{"compound": "AlGa4N2P3", "space_group": "R3m", "system": "at 10 GPa", "method": "rMS-RPBEl", "volume [Å³ per atom]": 15.3}
{"compound": "SiF4", "space_group": "I-43m", "measured": "volume 15.83 Å³/atom (diffraction)", "method": "vdW-DF2", "volume [Å³ per atom]": 15.3}